First-principles data

At the r2SCAN level, Eu2Ni2Hg in Cmmm (remark: the magnetic order is undecided) shows a net magnetization of 2.8 Bohr magnetons per atom.
At the r2SCAN level, Zn5Al7 in Pmm2 shows a net transport spin polarization along the majority-spin direction of 0.00 %, a minimum plasma energy ħω_p over all directions of 8.66 eV, a largest principal plasma frequency of 9.69 eV, a product of bulk resistivity and electron mean free path of 7.8 10⁻¹⁶ Ω m², a minimum ρλ over the transport axes of 7.3 10⁻¹⁶ Ω m² and a resistivity times electron mean free path along the axis where the product is largest of 8.4 10⁻¹⁶ Ω m².
According to HSE06, Mg3Ga2S6 in R-3m has a theoretical minimum direct band gap of 2.37 eV.
At the r2SCAN level, K2BaTa2O7 in I4/mmm shows a modulus of rigidity (G) of 60 GPa and a Young's modulus of elasticity of 152 GPa.
According to PBE0, Sr2NiMoO6 in I4/m has an E_f of -2.4 eV per atom. When Sr2NiMoO6 (I4/m) is measured, the formation enthalpy is -2418 kJ/mol (powder, 298.15 K, drop solution calorimetry).
At the r2SCAN+rVV10 level, Ba2Ca2P3 in C2/m shows an E_f of -1.3 eV per atom.
At the r2SCAN level, the (103) surface of La3Ta2N6 in I4/mmm shows a surface energy σ of 1.5 J m⁻².
At the r2SCAN level, a neutral missing O atom in Ba2Hf3O8 in C2/m (O-rich chemical potentials) shows a formation energy E_f of 6.8 eV.